Al2InP3 in I-4m2
functional: GFN1-xTB (tight binding)
elastic constant C44: 39.93 GPa

TiGeSi4N8 in I-4
functional: PBE
remark: doubtful
electron effective mass: 3.58 electron masses

CoRuSi4 in R-3m, under 3 GPa
functional: PBEsol
lattice constant a: 3.722 Å
lattice constant c: 20.11 Å
density: 5.623 g/cm³
mean distance to the nearest neighbour: 2.290 Å
shortest distance from Si to its first shell of neighbours: 2.239 Å
longest distance from Si to its first shell of neighbours: 2.713 Å

CaCoO3 in Pm-3m, at 4 GPa
functional: PBEsol
density of states within about 0.2 eV of the Fermi level: 0.658 states/eV per atom
spin polarisation near the Fermi level: -76.77 %
largest spin moment on one atom: 1.756 μB

GaInBi2O6 in P-6m2
functional: GW (G₀W₀@PBEsol)
calculated smallest direct gap: 2.783 eV

AlGa2PAs2 in I-4m2, +2% equibiaxial strain in (001)
functional: optB88-vdW
volume: 23.4 Å³ per atom

MoNb3 in Fm-3m
functional: r²SCAN
lowest optical phonon at the zone centre (negative if imaginary): 189.8 cm⁻¹

MnCl3, sheet
functional: PBE
work function: 6.48 eV

Nb6TaP7 in P-6m2
functional: PET-MAD-S 1.6 (machine-learned potential)
remark: without LO-TO splitting
highest zone-center phonon: 403 cm⁻¹

H2Hg2SiO5 in Imm2
functional: r²SCAN
hole mass (harmonic mean over directions): 1.899 m_e

Al2GaYN4 in P3m1, keeping the ScGaAl2N4 lattice
functional: MACE-MPA-0 (machine-learned potential)
lowest optical phonon at the zone centre (negative if imaginary): 39.95 cm⁻¹

Co2BeO4 in Fd-3m
functional: PBE+U
largest spin moment on one atom: 0.000 μB

α-Cr
functional: LDA
volume: 10.9 Å³ per atom
lab value: volume = 11.99 Å³/atom (diffraction)

PtHfSi in F-43m
functional: r²SCAN
lowest optical phonon at the zone centre (negative if imaginary): 181.9 cm⁻¹

Co9Mg5P7 in P-6
functional: PBE
density of states within about 0.4 eV of the Fermi level: 0.639 states/eV per atom

NiZr3Si4 in Pm
functional: PBE
density of states within about 0.2 eV of the Fermi level: 0.533 states/eV per atom

Cd4Zn2SeTe5 in Pmm2, +1.6% equibiaxial strain in (010)
functional: Stillinger-Weber (force field)
volume: 31.6 Å³ per atom

NbSiC2 in P3m1, -2.4% uniaxial strain along [0001]
functional: PET-MAD-S 1.6 (machine-learned potential)
volume: 12.1 Å³ per atom

L10 MnPt
functional: WC
remark: doubtful: the run may have ended in a false, metastable or unconverged electronic or spin state
density of states within about 0.4 eV of the Fermi level: 0.542 states/eV per atom
largest spin moment on one atom: 3.614 μB
lab value: ordered moment = 4.3 μB (for Mn, atomically ordered)

GaFe3O6 in R3, -1% equibiaxial strain in (0001)
functional: MACE-MPA-0 (machine-learned potential)
volume: 10.5 Å³ per atom

TaSnS2Se2 in P3m1
functional: optB88-vdW
volume: 23.0 Å³ per atom

AgPb4Se4S4 in R3m
functional: PET-OMAD-S (machine-learned potential)
remark: without LO-TO splitting
highest zone-center phonon: 301 cm⁻¹

Be2Zn2STe3 in Cm, +3% biaxial strain in the (001) plane
functional: PBEsol
volume: 23.4 Å³ per atom

WP in P-6m2
functional: PBE
formation energy: -0.39 eV per atom

rutile TiO2 in P4_2/mnm, under biaxial strain of +1.5% in the (001) plane, other dimensions fixed
functional: GW (G₀W₀@PBE)
calculated band gap: 3.16 eV
lab value: unstrained TiO2 (rutile, P42/mnm): band gap = 3.1 eV (bulk)

BiOBr in P4/nmm, keeping the BiOCl lattice
functional: PBE0@PBE
calculated band gap: 3.75 eV
lab value: unstrained BiOBr (P4/nmm): band gap = 2.8 eV

CaBa2Cl6 in I4/mmm
functional: PBE
volume: 30.8 Å³ per atom

NiPdCo2 in R-3m, -1% equibiaxial strain in (0001)
functional: EAM (force field)
energy relative to the unstrained cell: 2.438 meV/atom
mean in-plane stress, positive in tension: -3.282 GPa

Pd2RuV3As3 in Cm
functional: PBE
calculated gap between filled and empty bands at the mesh's k-points, which can be wider than the band gap (0 if under 0.1 eV): 0.00 eV

Co9Mg5As7 in P-6
functional: r²SCAN
calculated band gap: 0.00 eV

Li3AsO4 in Pmn2_1, uniaxially strained by -1.2% along [001]
functional: optB88-vdW
remark: doubtful
hole mass (harmonic mean over directions): 2.889 m_e

MgCdZn2O4 in P3m1, +1% uniaxial strain along [11-20]
functional: PET-OMAD-S (machine-learned potential)
energy relative to the unstrained cell: 0.361 meV/atom
uniaxial stress, positive in tension: 0.891 GPa